1. Au1 Cu5 Sn6 (space group No. 164), +0.75% uniaxial strain along [0001]: PET-OMat-S (machine-learned potential) atomic volume 20.2 Å³/atom
2. LuPtBi (space group P4/nmm): PET-OMAD-S (machine-learned potential) atomic volume 25.2 Å³/atom
3. B8 Cr1 Mn1 (space group No. 12): PET-OMat-S (machine-learned potential) atomic volume 7.3 Å³/atom
4. HfZrGe2O8 (space group I-4), -4.5% uniaxial strain along [001]: DFT (PBEsol) atomic volume 10.1 Å³/atom
5. Pt6 Sn1 Zn1 (space group No. 123), -2.4% uniaxial strain along [001]: DFT (PBEsol) atomic volume 15.3 Å³/atom
6. Co1 Ge6 Ni1 Ru1 (space group No. 15): MACE-MPA-0 (machine-learned potential) atomic volume 16.1 Å³/atom
7. Sn2Ge5Se7 (space group C2/m): PET-OMAD-S (machine-learned potential) atomic volume 22.9 Å³/atom
8. Cr1 Mo2 N3 (space group No. 36): r2SCAN meta-GGA atomic volume 9.4 Å³/atom
9. Ca1 Hg1 La4 Se8 (space group No. 82): PET-MAD-S 1.6 (machine-learned potential) atomic volume 26.7 Å³/atom
10. gamma-Si3N4 (space group Fd-3m), +0.8% biaxial strain in the (001) plane: DFT (PBEsol) atomic volume 8.4 Å³/atom; vs observed: unstrained Si3N4 (P63/m): volume = 10.39 Å³/atom (200 K, diffraction)
11. Ag1 I1 (space group No. 225): GFN1-xTB (tight binding) atomic volume 28.9 Å³/atom; vs observed: Ag1 I1 (P6mm): volume = 34.45 Å³/atom (diffraction)
12. Ag (space group No. 225): r2SCAN meta-GGA atomic volume 17.4 Å³/atom; vs observed: volume = 16.87 Å³/atom (diffraction)
13. ordered Ge0.75Sn0.25 (space group No. 115): DFT (PBE) atomic volume 26.9 Å³/atom
14. Ge1 Sb2 Se1 Te3 (space group No. 44), at 2 GPa: r2SCAN meta-GGA atomic volume 30.0 Å³/atom
15. SnPbZrRuO6 (space group Imm2): DFT (PBEsol) atomic volume 13.2 Å³/atom
16. hexagonal LaBr3: DFT (PBE) atomic volume 32.4 Å³/atom; vs observed: volume = 30.98 Å³/atom (diffraction)
17. O4 Ti1 W1 (space group No. 65): r2SCAN meta-GGA atomic volume 10.8 Å³/atom
18. α-HAlO2: r2SCAN meta-GGA atomic volume 7.4 Å³/atom; vs observed: volume = 7.38 Å³/atom (diffraction)
19. As1 Ga2 N1 (space group No. 156), -1.2% biaxial strain in the (0001) plane: DFT (PBEsol) atomic volume 16.3 Å³/atom
20. B1 MgS, +1% biaxial strain in the (001) plane: DFT (PBEsol) atomic volume 17.6 Å³/atom; vs observed: unstrained MgS (Fm-3m): volume = 17.61 Å³/atom (diffraction)
21. Al1 As1 Ga1 Sb1 (space group No. 25), -0.75% uniaxial strain along [100]: DFT (PBEsol) atomic volume 25.7 Å³/atom
22. Li3N-type Na3N: DFT (PBEsol) atomic volume 20.0 Å³/atom; vs observed: Na3N (Pm-3m): volume = 26.37 Å³/atom (293 K, diffraction)
23. SD-Li2PNO2, +1% biaxial strain in the (010) plane: DFT (PBEsol) atomic volume 9.7 Å³/atom
24. C1 N1 Zr2 (space group No. 123), at 8 GPa: DFT (PBEsol) atomic volume 11.9 Å³/atom
25. Co1 Ir1 Pt1 Si6 (space group No. 156), at 4.5 GPa: PET-MAD-S 1.6 (machine-learned potential) atomic volume 14.2 Å³/atom
26. L21 AuAgZn2: revPBE atomic volume 16.4 Å³/atom; vs observed: volume = 15.60 Å³/atom (diffraction)
27. B1 Ga1 P2 (space group No. 115): DFT (PBE) atomic volume 16.1 Å³/atom
28. NaMgPt4 (space group P-6): SevenNet-0 (machine-learned potential) atomic volume 16.1 Å³/atom
29. As1 Br1 Ni2 (space group No. 115): AM05+U atomic volume 17.6 Å³/atom
30. B1 In1 N2 (space group No. 146), at 5 GPa: PBE+D3(BJ) atomic volume 11.7 Å³/atom
31. ilmenite-type ZnGeO3 (space group R-3), -1% uniaxial strain along [1-100]: DFT (PBE) atomic volume 10.3 Å³/atom
32. YAl5N6 (space group P-3m1): DFT (PBEsol) atomic volume 9.3 Å³/atom